When STO (space group Amm2) is calculated with SevenNet-l3i5+D3(BJ) (machine-learned potential), the ΔEf is -3.24 eV/atom. As measured, SrTiO3 (perovskite, Pm-3m) has a formation enthalpy of -1653 kJ/mol (galvanic cell measurements).

When C1 O14 (space group R-3m) is calculated with rVV10 (remark: doubtful: two programs disagree under rVV10), the volume per atom is 12.5 Å^3/atom.

We ran PET-OMat-S (machine-learned potential) on Ba1 Gd1 Ge2 (space group Cmcm) (remark: without LO-TO splitting) and found that its maximum zone-center phonon frequency (no LO-TO splitting) is 190 cm-1.

When Hg2 Mg1 Se1 Te3 Zn1 (space group Aem2) is calculated with vdW-DF2 (remark: doubtful: it includes the strain energy of another functional's geometry), the ΔEf is -0.36 eV/atom.

When C4H12F4O2Se2Sn2 (space group P-1) (+2.4% uniaxial strain along [100]) is calculated with HSE06+D3, the volume per atom is 12.4 Å^3/atom.

When LuGa2Al2 (space group I4/mmm) is calculated with SevenNet-l3i5 (machine-learned potential), the lowest optical-branch frequency at the BZ center (negative for an imaginary mode) is 60.65 cm-1.

We ran r2SCAN+D3(BJ) on C26H8F4N4S2 (space group P21/c) (at 1.5 GPa) and found that its calculated Eg is 0.39 eV.

We ran GGA-PBEsol on Mn7Ni (space group Pmmm) (remark: doubtful) and found that its density of electronic states g(E) within roughly 0.2 eV on either side of the Fermi level is 1.252 states/eV per atom, its spin polarization around the Fermi energy is 16.37 % and its largest local spin magnetic moment μ_spin is 1.598 μ_B.

We ran EV93 on TaVSi3C5 (space group Cm) and found that its total magnetic moment per atom is 0.07 Bohr magnetons per atom.

When Ag1 Al4 Co2 (space group R-3m) (spins ferromagnetic) is calculated with GGA-PBEsol, the a-axis lattice constant is 2.782 Å, the length of lattice vector c is 43.09 Å, the mass density is 5.757 g/cm3 and the avg. NN distance rNN is 2.478 Å.

We ran PET-OMat-S (machine-learned potential) on Cu1 Fe1 Sb1 (space group P4/nmm) (remark: without LO-TO splitting) and found that its maximum zone-center phonon frequency (no LO-TO splitting) is 237 cm-1.

When Ag1 Al1 C2 Nb4 (space group P-6m2) is calculated with TPSS, the density of electronic states g(E) within roughly 0.2 eV on either side of the Fermi level is 0.477 states/eV per atom.

When La1 N2 O1 Ta1 (space group Fmmm) (+3% uniaxial strain along [100]) is calculated with mBJ, the calculated Eg is 1.23 eV. In the lab, unstrained La1 N2 O1 Ta1 (alloy, C2/m) shows a band gap of 1.9 eV (optical measurement).

When Cu4 Ni1 Pt5 (space group P4/mmm) is calculated with PET-OMat-S (machine-learned potential), the single-crystal elastic constant C44 is 83.49 GPa, the isotropic Poisson ratio (VRH) is 0.347, the longitudinal sound velocity vl (polycrystalline) is 4.207 km s⁻¹, the shear sound speed (polycrystalline) is 2.036 km s⁻¹ and the Debye characteristic temperature from elastic data is 284.6 K.

We ran HSE06 hybrid DFT on Ag5 Nb1 Zn4 (space group P4/mmm) and found that its density of electronic states g(E) within roughly 0.2 eV on either side of the Fermi level is 0.323 states/eV per atom.

We ran M06-HF on Cd1 Hg4 Mg2 Te7 (space group R3m) and found that its calculated minimum direct band gap is 5.316 eV.

When Pb3AsClBr2 (space group P4/mmm) is calculated with PET-OMat-S (machine-learned potential), the polycrystalline shear modulus in the Voigt-Reuss-Hill approximation is 13.05 GPa, the aggregate Young's modulus Y (VRH) is 34.64 GPa, the single-crystal elastic constant C11 is 70.15 GPa, the single-crystal elastic constant C12 is 17.04 GPa, the single-crystal elastic constant C13 is 13.57 GPa and the single-crystal elastic constant C33 is 72.26 GPa.

When C4 Mo1 V3 (space group I4/mmm) is calculated with HSE06 hybrid DFT, the calculated Eg is 0.00 eV.

When Ga5 N2 Sb3 (space group R3m) is calculated with HSE06 hybrid DFT, the calculated Eg is 0.00 eV.

We ran r2SCAN meta-GGA on Al1 Nb1 O6 Sn2 (space group Amm2) (remark: doubtful) and found that its electron effective mass m* is 0.86 mₑ.

We ran HSE06 hybrid DFT on barium aluminate (space group P6322) (+2.4% biaxial strain in the (0001) plane) and found that its calculated Eg is 5.36 eV. Measurements on unstrained BaAl2O4 (P63) find a band gap of 5.8 eV (approximate).

We ran GGA-PBEsol on B2 Co1 Ga1 O6 (space group R-3) (no spin) and found that its a-axis lattice constant is 4.517 Å, its length of lattice vector c is 13.90 Å, its mass density is 4.998 g/cm3 and its avg. NN distance rNN is 1.495 Å.

We ran rVV10 on SrTa2O6 (space group P4/mmm) (+2% biaxial strain in the (001) plane) (remark: doubtful) and found that its directional harmonic mean hole mass ⟨1/mh*⟩⁻¹ is 1.523 mₑ.

When Zr5S4 (space group I4/m) (at 5 GPa) is calculated with GGA-PBEsol, the calculated Eg is 0.00 eV.

When In2 Ni3 (space group Fddd) is calculated with AM05 (remark: doubtful: it includes the strain energy of another functional's geometry), the ΔEf is 0.15 eV/atom.

We ran r2SCAN+D3(BJ) on Se1 Te2 Ti3 (space group C2/m) and found that its volume per atom is 21.2 Å^3/atom.

When NiTiO3 (space group R32) is calculated with SevenNet-l3i5 (machine-learned potential) (remark: not the ground state), the volume per atom is 10.3 Å^3/atom. Experimentally, NiTiO3 (R-3) has a volume of 10.08 Å³/atom (diffraction).

When Co1 Pt1 Si1 (space group P63/mmc) is calculated with GGA-PBEsol, the volume per atom is 12.2 Å^3/atom.

We ran TM on Hf1 Ni1 Si2 V2 (space group R-3m) (on the lattice of TiV2NiSi2) and found that its density of electronic states g(E) within roughly 0.2 eV on either side of the Fermi level is 0.950 states/eV per atom.

We ran PET-OMat-S (machine-learned potential) on Al2 As5 Ga2 In3 Sb2 (space group Cm) and found that its B0 is 50 GPa.

When Cs1 K3 S2 (space group Ibam) is calculated with vdW-DF-C09 (remark: doubtful: it includes the strain energy of another functional's geometry), the total energy with respect to the P-4m2-ordered phase is -10.42 meV/atom.

When Al3 Hf3 Mn2 Rh1 (space group P-62m) is calculated with GGA-PBEsol, the B0 is 129 GPa.